Calculated properties

formula, symmetry, system, lab value, functional, remark, result
Ni5AuGa4, "P4/mmm, tetragonal", 197Au nuclear gamma resonance (NGR) spectrum, -, r²SCAN, -, ΔE_Q(Au) 0.25 mm/s; V_zz(Au) 2.37 ×10²¹ V/m²; (V_xx − V_yy)/V_zz at the Au site 0.00
CaRhTeO6, "P312, trigonal", -, -, r²SCAN, -, rms displacement of Ca along c at 298 K 0.075 Å; rms thermal displacement of Ca atoms normal to the c axis at 298 K 0.085 Å; rms displacement of Rh along c at 298 K 0.072 Å; rms thermal displacement of Rh atoms normal to the c axis at 298 K 0.055 Å; rms displacement of Te along c at 298 K 0.071 Å; rms thermal displacement of Te atoms normal to the c axis at 298 K 0.056 Å
clinopyroxene CaZnGe2O6, -, holes in the valence band, -, HSE06 with spin–orbit coupling, -, Seebeck coefficient α for a doping density of 1e+18/cm³ at 900 K 826 μV K⁻¹; Seebeck coefficient α for a doping density of 1e+19/cm³ at 900 K 628 μV K⁻¹; Seebeck coefficient α for a doping density of 1e+20/cm³ at 900 K 430 μV K⁻¹; Seebeck coefficient α for a doping density of 1e+21/cm³ at 900 K 234 μV K⁻¹
VNiIr2, "R-3m, rhombohedral", -, -, r²SCAN, -, (V_xx − V_yy)/V_zz at the Ni site 0.23; V_zz(Ir) 4.60 ×10²¹ V/m²; (V_xx − V_yy)/V_zz at the Ir site 0.37
LaHfAu2Ga2, P-6m2, 197Au Mössbauer spectrum, -, r²SCAN, -, ΔE_Q(Au) 2.62 mm/s; V_zz(Au) 24.7 ×10²¹ V/m²; (V_xx − V_yy)/V_zz at the Au site 0.00
YBi3Cr4O12, "Pm, monoclinic", -, -, r²SCAN, -, Néel temperature 96 K; mean-field critical temperature 136 K; asymptotic Curie temperature -141 K; spin-wave bandwidth 26 meV; largest spin-wave velocity 8.9 km/s; minimum magnon velocity v_min 7.1 km/s
MoSeS/Bi2Se3 bilayer, -, -, -, r2SCAN+rVV10, -, interfacial dipole shift 0.008 eV
Co3Ni4Rh2, C2/m, -, -, r2SCAN with spin–orbit coupling, -, orbital magnetic moment of rhodium with spins along [2 0 −1] 0.065 μ_B; m_orb(Rh) for M ∥ b 0.065 μ_B
C4H10N8O6Sr, "P-1, triclinic", -, -, r2SCAN+rVV10 shifted to the HSE06 gap, -, V_d 10
La6In2N, "Fm-3m, cubic", -, -, r²SCAN, -, magnetization M 0.00 μB/atom
α-quartz BeF2, P3121, at 300 K, -, r²SCAN, -, four-phonon percentage of the total scattering rate of heat-carrying phonons 8; tunnelling contribution as a percentage of thermal conductivity 10
Ba2ZnV2O8, P21/c, on the r2SCAN structure, -, G0W0 from r2SCAN, -, calculated VBM–CBM gap 5.72 eV
barium copper sulfide fluoride, "P4/nmm, tetragonal", geometry: r2SCAN, "band gap 3.2 eV (298 K, bulk sample, undoped)", G0W0 from r2SCAN, -, calculated direct band gap 3.15 eV
BaSrAuSi3, "Fmmm, orthorhombic", -, -, r²SCAN, -, V_zz(Au) 42.8 ×10²¹ V/m²; (V_xx − V_yy)/V_zz at the Au site 0.03; modulus of the gold nuclear quadrupole coupling e²Qq/h 566 MHz; highest ν_NQR(Au) 283 MHz
LiTi2O4 spinel, -, -, -, r2SCAN0, -, ΔH_f -3.17 eV/atom
LaCuAuSi2, "I-4m2, tetragonal", -, -, r²SCAN, -, V_zz(La) 1.17 ×10²¹ V/m²; modulus of the lanthanum nuclear quadrupole coupling e²Qq/h 5.82 MHz; highest ν_NQR(La) 1.25 MHz
Rb2IrBr2F4, I4/mmm, 193Ir Mössbauer spectrum, -, r²SCAN, -, ΔE_Q(Ir) -6.36 mm/s; V_zz(Ir) -41.2 ×10²¹ V/m²; (V_xx − V_yy)/V_zz at the Ir site 0.00
cubic LaTe(100)/eulytite-type Bi4Ge3O12(100) Schottky contact, -, -, -, r2SCAN+rVV10 with HSE06 band edges, this method failed a lab check: a barrier's change between two metals on one substrate, barrier height Φ_Bn 0.39 eV
orthorhombic RuB2(110)/tetragonal Pb2ZrTiO6(100) [perovskite (110)] Schottky contact, -, -, -, r2SCAN+rVV10 with HSE06 band edges, this method failed a lab check: a barrier's change between two metals on one substrate, barrier height Φ_Bn 0.73 eV
KSb, "P21/c, monoclinic", -, "formation enthalpy -82.42 kJ/mol (298.15 K, National Bureau of Standards selected value)", revTPSS, -, ΔH_f -0.47 eV/atom
Ni21B6Sb2, "Fm-3m, cubic", -, -, r²SCAN, -, Curie temperature T_C 85 K; mean-field critical temperature 103 K; asymptotic Curie temperature 103 K; spin-wave stiffness 406 meV Å²; exchange stiffness constant A_ex 0.76 pJ/m
YPdPt4, F-43m, -, -, r²SCAN, -, V_zz(Pt) -15.8 ×10²¹ V/m²; (V_xx − V_yy)/V_zz at the Pt site 0.00
Cs2AgSbCl6 double perovskite, Fm-3m, on the r2SCAN+rVV10 structure, -, G0W0 from r2SCAN, -, calculated VBM–CBM gap 2.94 eV
Ti3Au4Sn4, "I-42m, tetragonal", -, -, r²SCAN, -, V_zz(Au) 4.71 ×10²¹ V/m²; (V_xx − V_yy)/V_zz at the Au site 0.12; modulus of the gold nuclear quadrupole coupling e²Qq/h 62.3 MHz; highest ν_NQR(Au) 31.2 MHz
CoCr2Se4, C2/m, -, -, r²SCAN, -, asymptotic Curie temperature -243 K
Fe2RhPt3, "Cmmm, orthorhombic", -, -, r²SCAN, -, (V_xx − V_yy)/V_zz at the Rh site 0.70
BaDyFe4O7, "P1, triclinic", -, -, r2SCAN+U, -, root mean square displacement (RMSD) of Ba along the crystallographic a axis at 298 K 0.112 Å; rms displacement of Ba along the b axis at 298 K 0.120 Å; rms displacement of Ba along c at 298 K 0.110 Å; root mean square displacement (RMSD) of Dy along the crystallographic a axis at 298 K 0.082 Å; rms displacement of Dy along the b axis at 298 K 0.078 Å; rms displacement of Dy along c at 298 K 0.079 Å
magnesia, -, "Cu-on-Mg substitution (CuMg), optimal growth conditions for forming the defect", -, r2SCAN with HSE06 band edges, -, formation energy at the VBM for charge state +3 -1.10 eV; formation energy at the VBM for charge state +2 -1.48 eV; formation energy at the VBM for charge state +1 -1.39 eV; formation energy at the VBM for charge state 0 0.59 eV
CrNiIr6, "P4/mmm, tetragonal", -, -, r2SCAN with spin–orbit coupling, -, magnetic anisotropy constant K -2.88 MJ/m³; E_MAE -0.98 meV per magnetic atom
Ni3Pt2Cu3, "Pmmm, orthorhombic", -, -, r2SCAN with spin–orbit coupling, -, magnetic anisotropy constant K 0.83 MJ/m³; E_MAE 0.17 meV per magnetic atom; μ₀H_a 6.3 T; magnetic hardness parameter 3.10; upper bound on (BH)_max 22 kJ/m³
MnAuAsO, "P4/nmm, tetragonal", -, -, r2SCAN with spin–orbit coupling, -, orbital moment per Mn atom (M ∥ c) -0.006 μ_B; orbital moment per As atom (M ∥ c) 0.004 μ_B; orbital magnetic moment of manganese with spins along [110] 0.003 μ_B; orbital magnetic moment of gold with spins along [110] 0.015 μ_B; orbital magnetic moment of arsenic with spins along [110] 0.002 μ_B
Sr2CoTaO6, Fm-3m, -, -, GW (G0W0 from r2SCAN), -, calculated VBM–CBM gap 2.89 eV